{"compound": "ZnGeAs2", "space_group": "R3m", "method": "DFT (r2SCAN)", "remark": "without LO-TO splitting", "highest-frequency Γ mode without LO–TO splitting [1/cm]": 289, "lab value": "ZnGeAs2 (I-42d): highest zone-centre phonon 276 cm⁻¹ (room-temperature micro-Raman)"}